Ba₂Zn₄BiP₃ (C222, orthorhombic) by r²SCAN+SOC -> density of states within about 0.4 eV of the Fermi level 0.308 states/eV per atom
Mg3BN3 (P63/mmc), -0.75% biaxial strain in the (0001) plane by DFT-PBEsol -> energy relative to the unstrained cell 1.047 meV/atom, mean in-plane stress, positive in tension -1.709 GPa
Hf₂TiSeS₅ (P1, triclinic) by r²SCAN+D3(BJ) -> mean distance from S to its 3 nearest neighbours 2.501 Å
Be₂Si₂AsP₃ (C2, monoclinic) by DFT-HSE06 -> calculated band gap 1.7 eV
Ti₂Pt₂InSb (I4̄2d, tetragonal) by PET-OMat-S (machine-learned potential) -> elastic constant C44 60.26 GPa, Poisson's ratio (Hill average) 0.324, longitudinal speed of sound in a polycrystal 4.470 km/s, transverse speed of sound in a polycrystal 2.280 km/s, elastic Debye temperature 279.5 K
CsZn2 (Imma) by DFT-PBEsol -> density of states within about 0.2 eV of the Fermi level 0.569 states/eV per atom
Ta3W5 (Cmmm) by DFT-HSE06 -> density of states within about 0.2 eV of the Fermi level 0.489 states/eV per atom
CsLiCl2 (P4/nmm) by DFT-r2SCAN -> calculated band gap 5.9 eV
Na₂ZnO₂ (I4/mmm, tetragonal) by EV93 -> mean electronic relative permittivity 3.039, long-wavelength refractive index (mean over directions) 1.743
Li₂TiF₆ (P3̄1m, trigonal) by DFT-r2SCAN -> volume 10 Å³ per atom; vs lab value: Li2TiF6 (P42/mnm): volume = 10.64 Å³/atom (diffraction)
HfPtSi (F-43m), +1% uniaxial strain along [001] by DFT-PBEsol -> volume 18 Å³ per atom; vs lab value: unstrained HfPtSi (Pnma): volume = 15.91 Å³/atom (diffraction)
Pb₃SnSTe₃ (R3m, rhombohedral), +2% strain along [0001], no Poisson relaxation by DFT-HSE06 -> calculated band gap 0.8 eV
C40 VSi₂, (112̄0)-plane biaxial strain: +2%, cell clamped out of plane by DFT-r2SCAN -> mean distance to the nearest neighbour 2.513 Å, shortest distance from Si to its first shell of neighbours 2.503 Å, longest distance from Si to its first shell of neighbours 2.709 Å
PdSe₂Br₆ (P1̄, triclinic), at 1 GPa by GW (G0W0@r²SCAN) -> calculated band gap 2.1 eV
Zn₆Ag₂B (Fm3̄m, cubic) by BEEF-vdW -> formation energy 0.2 eV per atom
CaAg2SeTe (P3m1), on the lattice of SrAg2SeTe by TASK -> calculated smallest direct gap 1.499 eV